{"compound": "In2Pd4CaSr", "space_group": "P-6m2, hexagonal", "system": "neutral In monovacancy, 32-atom supercell, referenced to the pure elements", "method": "PET-OMat-S (machine-learned potential)", "formation energy E_f [eV]": 2.2}
{"compound": "SnV2ZrSe8", "space_group": "C2, monoclinic", "system": "free-standing 2D crystal, 2-layer stack", "method": "DFT (r2SCAN)", "CBM depth below vacuum [eV]": 5.7}
{"compound": "TlLi2AsS4", "space_group": "I-42m, tetragonal", "method": "rev-vdW-DF2", "remark": "doubtful: it includes the strain energy of another functional's geometry", "E_f [eV per atom]": -0.7}
{"compound": "Na6WP4", "space_group": "P63mc", "system": "As substituting for P (7-fold site), 1 in 16", "method": "DFT (r2SCAN)", "substitution energy [eV]": 0.1}
{"compound": "Sn8In4Cu2AuPd", "space_group": "C2/m, monoclinic", "method": "MS-B86bl", "remark": "doubtful: it includes the strain energy of another functional's geometry", "alloy formation enthalpy from the P2/m parent compounds AuCuIn2Sn4 and PdCuIn2Sn4 [meV/atom]": -0.243}
{"compound": "CuSrAs", "space_group": "P6_3/mmc, hexagonal", "system": "Pd dopant on a Cu site, 1 of 8 replaced", "method": "DFT (LDA)", "theoretical energy gap between occupied and unoccupied states [eV]": 0.000}
{"compound": "Pt2Rh", "space_group": "I4/mmm, tetragonal", "system": "neutral interstitial H atom, Pt-rich limit, 27-atom supercell", "method": "rev-vdW-DF2", "remark": "doubtful: it includes the strain energy of another functional's geometry", "formation energy E_f [eV]": 0.7}
{"compound": "ordered Sc0.5Al0.5N", "space_group": "P2/m, monoclinic", "system": "neutral Sc monovacancy (site 1 of 2), 24-atom supercell, referenced to the pure elements", "method": "DFT (r2SCAN)", "formation energy E_f [eV]": 9.3}
{"compound": "TaCsP2O8", "space_group": "C2/m, monoclinic", "system": "F dopant on an O site (site 2 of 3), 1 of 24 replaced", "method": "DFT (LDA)", "remark": "doubtful: it includes the strain energy of another functional's geometry", "substitution energy [eV]": 1.1}
{"compound": "inverse Heusler GaNiFe2", "method": "N12", "total magnetic moment per atom [μB/atom]": 1.2, "experiment": "saturation moment per atom 1.222 μB (inverse Heusler, Hg2CuTi type, SQUID magnetometry)"}
{"compound": "β-GaSe", "system": "Cr dopant on a Ga site, 1 of 16 replaced", "method": "SevenNet-0+D3(BJ) (machine-learned potential)", "substitution energy [eV]": 1.8}
{"compound": "VW2Si6", "space_group": "I4/mmm", "method": "r2SCAN+SOC", "DOS near EF (about ±0.2 eV) [states/eV per atom]": 0.256}
{"compound": "Laves phase Cu3Mg2Si", "method": "hybrid DFT (HSE06)", "theoretical band gap Eg [eV]": 0.0}
{"compound": "CsNO2", "space_group": "P3121", "system": "Ge substituting for N, 16.7% Ge", "method": "DFT (r2SCAN)", "total magnetic moment per cell [μB]": 1, "highest spin magnetic moment among all atomic sites [μB]": 0.215}
{"compound": "Y3PdCu2", "space_group": "P4/mmm", "system": "(110) surface, 7.3 Å film", "method": "DFT (PBEsol)", "theoretical band gap Eg [eV]": 0.0}
{"compound": "CuAgO2(010) slab", "space_group": "P2_1/c, monoclinic", "system": "6.5 Å thick layer", "method": "DFT (LDA)", "remark": "doubtful: it includes the strain energy of another functional's geometry", "specific surface energy [J/m2]": 1.4}